Calculated properties

- cubic Sc-In compound Sc<sub>3</sub>In in Pm-3m, #221, zinc-on-indium substitution (ZnIn), 1-in-8 replacement: GGA-PBEsol density of states within about 0.4 eV of the Fermi energy 1.406 states/eV per atom
- (1 0 0) tetragonal potassium iron arsenide KFeAs surface in P4/nmm, #129, 9.6 Å slab: MACE-MPA-0 (machine-learned potential) surface energy 0.31 J m⁻²
- wurtzite InP: GGA-PBEsol G<sub>VRH</sub> 31.83 GPa, E<sub>VRH</sub> 82.35 GPa, single-crystal elastic constant C11 112.5 GPa, single-crystal elastic constant C12 48.84 GPa, single-crystal elastic constant C13 36.46 GPa, single-crystal elastic constant C33 130.6 GPa [measured: InP (F-43m): shear modulus = 34 GPa, Young's modulus = 95 GPa (polycrystal)]
- (0 1 0) monoclinic In<sub>2</sub>B<sub>2</sub>PAs<sub>3</sub> surface in Cm, #8, 3.7 Å slab: PET-OMat-S (machine-learned potential) surface energy 0.20 J m⁻²
- orthorhombic ordered EuSe<sub>1.5</sub>S<sub>0.5</sub> in Imm2, #44: GGA-PBEsol ΔH<sub>f</sub> -1.38 eV per atom
- monoclinic ordered Ga<sub>0.875</sub>Al<sub>0.125</sub>P<sub>0.375</sub>As<sub>0.625</sub> in Cm, #8, sulfur-on-arsenic substitution (SAs) (site 4 of 5), 1-in-10 replacement: r²SCAN calculated width of the largest electronic gap close to E<sub>F</sub> 1.470 eV, calculated highest occupied to lowest unoccupied eigenvalue gap 0.000 eV
- ScNiAl2 in Cmcm, (001) surface, 6.6 Å film: GAM E<sub>vac</sub> − E<sub>F</sub> 3.83 eV
- tetragonal ordered Cs<sub>0.5</sub>K<sub>0.5</sub>NaTe in P4mm, #99, neutral interstitial neon (Ne<sub>i</sub>), 24 atoms/cell: DD-r2SCANH calculated width of the largest electronic gap close to E<sub>F</sub> 3.542 eV, calculated highest occupied to lowest unoccupied eigenvalue gap 3.542 eV
- (0 1 0) orthorhombic zirconium palladium silicide ZrPd<sub>2</sub>Si<sub>2</sub> surface in Cmc2<sub>1</sub>, #36, 16.8 Å slab: GGA-PBEsol density of states within about 0.2 eV of the Fermi energy 0.490 states/eV per atom
- monoclinic tantalum niobium tungsten carbide Ta<sub>2</sub>NbW<sub>3</sub>C<sub>6</sub> in Cm, #8, neutral tungsten-site vacancy (VW) (site 2 of 3), 24 atoms/cell: r²SCAN avg. 1NN radial relaxation around the defect (+ outward, − inward) 0.157 Å, greatest distance moved by any host atom 0.190 Å
- In6GaTe4Se3 in Cm, neutral Se-on-Te antisite (site 2 of 4), 42-atom cell, from the pure elements: HSE (remark: doubtful: it includes the strain energy of another functional's geometry) formation energy E<sub>f</sub> -0.23 eV
- tetragonal Rh-Pd compound Rh<sub>2</sub>Pd in I4/mmm, #139: GGA-PBEsol density of states within about 0.2 eV of the Fermi energy 1.732 states/eV per atom, avg. Fermi velocity v<sub>F</sub> 3.453 10⁵ m/s, G<sub>VRH</sub> 119.0 GPa, E<sub>VRH</sub> 309.5 GPa, single-crystal elastic constant C11 427.6 GPa, single-crystal elastic constant C12 152.1 GPa
- CuAu-ordered CuAlS<sub>2</sub>, zinc-on-copper substitution (ZnCu), 1-in-16 replacement: SCAN+rVV10 (remark: doubtful: it includes the strain energy of another functional's geometry) ΔE<sub>sub</sub> 1.33 eV
- (10-11) MgGeO<sub>3</sub> ilmenite surface, 4.1 Å slab: MACE-MPA-0 (machine-learned potential) surface energy 1.19 J m⁻²
- cubic Ta-Mn-Fe-Sn compound TaMnFeSn in F-43m, #216, neutral manganese-site vacancy (VMn), 32 atoms/cell: rev-vdW-DF2 (remark: doubtful: the moment doesn't fit the electron count, so bands are partly filled on this k-mesh) net spin magnetisation per cell 0.770 μ_B, maximum spin magnetic moment on a single atom 0.219 μ_B
- trigonal CV<sub>2</sub> in P-3m1, #164, fluorine-on-carbon substitution (F<sub>C</sub>), 1-in-9 replacement: r²SCAN density of states within about 0.4 eV of the Fermi energy 0.617 states/eV per atom
- tetragonal Mo-Fe-Rh compound MoFeRh<sub>14</sub> in P4/mmm, #123, nickel-on-rhodium substitution (NiRh) (site 2 of 5), 1-in-28 replacement: r²SCAN ΔE<sub>sub</sub> -0.06 eV
- tetragonal Ca-Pd-Ag compound Ca<sub>3</sub>Pd<sub>2</sub>Ag in P4/mmm, #123, gold-on-silver substitution (AuAg), 1-in-4 replacement: r²SCAN a 3.557 Å, length of lattice vector c 10.70 Å, average nearest-neighbor distance at the 14-coordinate dopant site 3.340 Å, volume change per atom -0.599 %
- rhombohedral calcium iridium silicide Ca<sub>2</sub>Ir<sub>3</sub>Si in R-3m, #166, neutral calcium-site vacancy (VCa), 24-site supercell, all Δμ = 0 relative to the elemental phases: PET-OMat-S (machine-learned potential) formation energy E<sub>f</sub> 2.69 eV
- triclinic SnSiTe<sub>3</sub> in P-1, #2, antimony-on-tin substitution (SbSn), 1-in-6 replacement: HSE calculated highest occupied to lowest unoccupied eigenvalue gap 0.000 eV
- tetragonal Mo-Pt-Pd compound MoPt<sub>6</sub>Pd in P4/mmm, #123: GGA-PBEsol volume 14.9 Å3/atom
- monoclinic Mn-Fe-Pt-Ni compound MnFe<sub>4</sub>PtNi<sub>2</sub> in Cm, #8: PET-OMat-S (machine-learned potential) lowest q = 0 optical phonon frequency ν<sub>opt</sub> (minus sign if imaginary) 52.58 cm⁻¹
- Cd3S2Te in P3m1, neutral Cd-on-Te antisite, 24-atom cell, from the pure elements: LDA (remark: doubtful: it includes the strain energy of another functional's geometry) formation energy E<sub>f</sub> 2.67 eV
- (1 0 0) orthorhombic Li<sub>2</sub>SrAsH surface in Cmcm, #63, 8.4 Å slab: HISS calculated smallest direct gap 2.232 eV
- (1 1 0) Heusler YAu<sub>2</sub>In surface, 7.3 Å slab: LDA (remark: doubtful: it includes the strain energy of another functional's geometry) surface energy 1.20 J m⁻²
- GeS2 in Pc: GGA-PBEsol ΔH<sub>f</sub> -0.35 eV per atom [measured: GeS2 (phase not stated): formation enthalpy = -125.4 kJ/mol (298 K)]
- tetragonal Sr-Ca-Y-Pt compound SrCa<sub>2</sub>YPt in P4/mmm, #123, neutral yttrium-site vacancy (VY), 30-site supercell, all Δμ = 0 relative to the elemental phases: r²SCAN formation energy E<sub>f</sub> 1.64 eV
- orthorhombic barium zinc oxide BaZnO<sub>2</sub> in Pna2<sub>1</sub>, #33: HSE volume 17.2 Å3/atom [measured: BaZnO2 (P3121): volume = 17.00 Å³/atom (diffraction)]
- (1 0 0) tetragonal SrAg<sub>2</sub>SbAs surface in P4/nmm, #129, 9.2 Å slab: HISS density of states within about 0.2 eV of the Fermi energy 0.457 states/eV per atom
- Sc3IrGa5 in P31m, neutral Ga vacancy (12-fold site), 27-atom cell, from the pure elements: TM (remark: doubtful: it includes the strain energy of another functional's geometry) formation energy E<sub>f</sub> 2.94 eV
- (0 1 0) monoclinic Zr<sub>2</sub>N<sub>2</sub>O surface in C2/m, #12, 4.3 Å slab: r²SCAN valence band maximum below the vacuum level 4.91 eV
- Hf2N in P-3m1, (10-10) surface, 13.9 Å film: r2SCAN+SOC E<sub>vac</sub> − E<sub>F</sub> 3.68 eV